| Crystal | Symmetry | Case | Method | Remark | Highest optical phonon frequency at Γ [cm-1] | measured |
|---|---|---|---|---|---|---|
| GeAsSe | - | nanosheet, ε$_{yy}$ = +2%, other strain components zero, y in-plane and ⊥ shortest lattice vector | SevenNet-l3i5 (machine-learned potential) | without LO-TO splitting | 271 | - |
| Ti$_2$PbSr$_3$O$_9$ | P4/mmm, no. 123 | - | SevenNet-l3i5 (machine-learned potential) | without LO-TO splitting | 727 | - |
| AgY | Pm-3m, no. 221 | - | DFT (PBE) | without LO-TO splitting | 117 | - |
| cubic perovskite TiSrO$_3$ | - | -0.8% uniaxial strain parallel to [111] | PET-OMAD-S (machine-learned potential) | without LO-TO splitting | 527 | unstrained TiSrO3 (cubic perovskite, Pm-3m): highest zone-centre phonon 546.1 cm⁻¹ (single crystal, 300 K, FTIR reflectivity) |